{"compound": "LaLu3O6", "space_group": "Pmn21", "system": "-1% biaxial strain in the (100) plane", "method": "r²SCAN", "static εr": 24.3}
{"compound": "rhombohedral Au3VSSe3", "space_group": "No. 160", "method": "GGA-PBEsol", "remark": "doubtful", "static εr": 11.1}
{"compound": "orthorhombic ammonium bromide (NH4Br)", "space_group": "No. 44", "method": "GGA-PBEsol", "remark": "doubtful: two programs disagree under PBEsol", "static εr": 6.7, "experiment": "NH4Br (solid, Pm-3m): static permittivity 7.1 (298 K, at 700 kHz)"}
{"compound": "cubic Na3SeO4F", "space_group": "No. 215", "method": "GGA-PBEsol", "static εr": 7.4}
{"compound": "half-Heusler ZrRhBi", "method": "GGA-PBEsol", "remark": "doubtful", "static εr": 25.5}
{"compound": "monoclinic KLaTi2O6", "space_group": "No. 12", "system": "-1% uniaxial deformation along [010]", "method": "r²SCAN", "static εr": 16.0}
{"compound": "orthorhombic RbLiBr2", "space_group": "No. 71", "system": "at 6 gigapascals", "method": "GGA-PBEsol", "static εr": 5.2}
{"compound": "triclinic Mg6Se2TeS3", "space_group": "No. 1", "method": "GGA-PBEsol", "static εr": 7.3}
{"compound": "trigonal BaLuO6I", "space_group": "No. 149", "method": "GGA-PBEsol", "static εr": 11.1}
{"compound": "hexagonal silver aluminium diselenide (AgAlSe2)", "space_group": "No. 194", "method": "r²SCAN+D3(BJ)-ATM", "static εr": 9.9}
{"compound": "tetragonal Rb2AsOF5", "space_group": "No. 107", "method": "GGA-PBEsol", "static εr": 5.8}
{"compound": "ceria (ceric oxide)", "system": "sheared by +3% between the [001] and [110] axes", "method": "r²SCAN", "static εr": 28.4, "experiment": "unstrained CeO2 (Fm-3m): static permittivity 21.2"}
{"compound": "monoclinic Cs2Na3LiBiAs", "space_group": "No. 6", "method": "r²SCAN+D3(BJ)", "remark": "doubtful", "static εr": 12.0}
{"compound": "rhombohedral SrRuHgH6", "space_group": "No. 160", "method": "GGA-PBEsol", "static εr": 41.7}
{"compound": "α-Al4SiC4", "system": "+1.5% uniaxial deformation along [11-20]", "method": "r²SCAN+D3(BJ)-ATM", "static εr": 14.6}
{"compound": "monoclinic K2TiF4Cl2", "space_group": "No. 12", "method": "GGA-PBEsol", "static εr": 8.8}
{"compound": "Mg2SiGeO6", "space_group": "C2/m", "method": "r²SCAN", "static εr": 16.6}
{"compound": "orthorhombic MgSe2", "space_group": "No. 58", "system": "fixed MgTe2 cell", "method": "GGA-PBEsol", "remark": "doubtful", "static εr": 29.2}
{"compound": "tetragonal NaBaTeF", "space_group": "No. 129", "method": "N12", "static εr": 12.3}
{"compound": "monoclinic strontium indium oxide (SrIn2O4)", "space_group": "No. 11", "method": "r²SCAN", "static εr": 11.9, "experiment": "SrIn2O4 (Pnma): static permittivity 11.2 (polycrystal, infrared reflectivity)"}
{"compound": "orthorhombic potassium cyanide", "space_group": "No. 59", "system": "sheared by +6.75% between the [001] and [100] axes", "method": "r²SCAN+D3(BJ)", "static εr": 4.3, "experiment": "unstrained KCN (cubic, Fm-3m): static permittivity 6.2 (at 2 MHz)"}
{"compound": "rhombohedral Cs2FCl", "space_group": "No. 166", "method": "GGA-PBEsol", "static εr": 7.9}
{"compound": "cubic SrCaAlTaO6", "space_group": "No. 216", "method": "r²SCAN", "remark": "doubtful: two programs disagree under PBEsol", "static εr": 59.6}
{"compound": "ScMoN3", "space_group": "Ama2", "method": "GGA-PBEsol", "remark": "doubtful", "static εr": 33.9}
{"compound": "trigonal La3ScS6", "space_group": "No. 156", "method": "r²SCAN", "static εr": 23.3}
{"compound": "MgZn2In2O6", "space_group": "R3m", "method": "GGA-PBEsol", "remark": "doubtful", "static εr": 13.2}
{"compound": "Ba2CaPbS4", "space_group": "P2/m", "method": "r²SCAN", "static εr": 20.5}
{"compound": "BaSiO3", "space_group": "R-3m", "method": "GGA-PBEsol", "static εr": 18.8, "experiment": "BaSiO3 (P212121): static permittivity 11.1 (polycrystal, 92.4% dense, Hakki-Coleman resonator)"}
{"compound": "tetragonal trilithium vanadate (Li3VO4)", "space_group": "No. 121", "method": "GGA-PBEsol", "static εr": 6.8, "experiment": "Li3VO4 (Pmn21): static permittivity 6.65 (powder, microwave dielectric measurement)"}
{"compound": "tetragonal Sr3Sc2O6", "space_group": "No. 139", "system": "(001) in-plane biaxial strain of -1.2%", "method": "r²SCAN", "static εr": 21.3}
{"compound": "pyrochlore indium digermanate", "method": "r²SCAN", "static εr": 19.8}
{"compound": "tetragonal AcSBr", "space_group": "No. 129", "system": "-2.4% uniaxial deformation along [001]", "method": "r²SCAN", "static εr": 11.7}